{"formula": "cubic YAl₃N₄", "sg": "#221", "xc": "DFT-PBE", "ρ [g/cm³]": 4.450, "mean NN distance [angstrom]": 2.192, "a-axis lattice constant [angstrom]": 4.384, "mean Al-site bond distance (CN = 6) [angstrom]": 2.192}
{"formula": "cubic Cs₂GdAgCl₆", "sg": "#225", "xc": "PBE+U", "formation energy [eV/atom]": -2.24}
{"formula": "monoclinic zirconium titanate", "sg": "#11", "xc": "RPBE", "calculated lowest direct bandgap [eV]": 2.958, "measured": "ZrTiO4 (alloy, Pbcn): band gap 3.65 eV (diffuse reflectance at room temperature)"}
{"formula": "CoNiSi2", "sg": "P4/mmm", "xc": "DFT-PBE", "remark": "without LO-TO splitting", "highest Γ-point phonon frequency [cm⁻¹]": 372}
{"formula": "Cs2Ag2TiSe4", "sg": "P42/mcm", "xc": "DFT-HSE06", "calculated lowest direct bandgap [eV]": 2.571}
{"formula": "bcc vanadium", "xc": "revPBE", "bulk modulus [GPa]": 174, "measured": "bulk modulus 161.9 GPa (298 K)"}
{"formula": "CuAu-ordered InGaP₂", "sg": "#115", "case": "-2% isotropic strain within the (001) plane", "xc": "DFT-PBE", "remark": "without LO-TO splitting", "highest Γ-point phonon frequency [cm⁻¹]": 337, "measured": "unstrained InGaP2 (alloy, F-43m): highest zone-centre phonon 372 cm⁻¹ (infrared transmission)"}
{"formula": "Ga5AlP6", "sg": "C222", "xc": "DFT-PBEsol", "calculated lowest direct bandgap [eV]": 1.501}
{"formula": "monoclinic Sn₂Ge₂Se₃Te", "sg": "#6", "case": "+1.6% uniaxial strain parallel to [010]", "xc": "rev-vdW-DF2", "a-axis lattice constant [angstrom]": 4.582, "unit-cell parameter b [angstrom]": 4.152, "cell length c [angstrom]": 11.37, "ρ [g/cm³]": 5.738, "mean NN distance [angstrom]": 2.707, "shortest bond length from Sn to its first coordination sphere [angstrom]": 2.789}
{"formula": "kyanite (Al₂SiO₅)", "sg": "#2", "case": "+1.5% uniaxial strain parallel to [001]", "xc": "SevenNet-0+D3(BJ) (machine-learned potential)", "cell volume per atom [Å3/atom]": 9.3, "measured": "unstrained Al2SiO5 (P-1): volume 9.17 Å³/atom (298 K, diffraction)"}
{"formula": "1T-tin diselenide", "xc": "GW (G₀W₀@PBE)", "calculated lowest direct bandgap [eV]": 1.305, "measured": "smallest direct gap 1.62 eV (optical measurement)"}
{"formula": "cubic perovskite BTO", "case": "+3% strain along the [111] axis, no transverse cell relaxation", "xc": "DFT-PBEsol", "calculated lowest direct bandgap [eV]": 1.780, "measured": "unstrained BaTiO3 (Pm-3m): band gap 3.41 eV (thermal gap from high-temperature equilibrium conductivity (above 600 C), conductivity minimum vs PO2)"}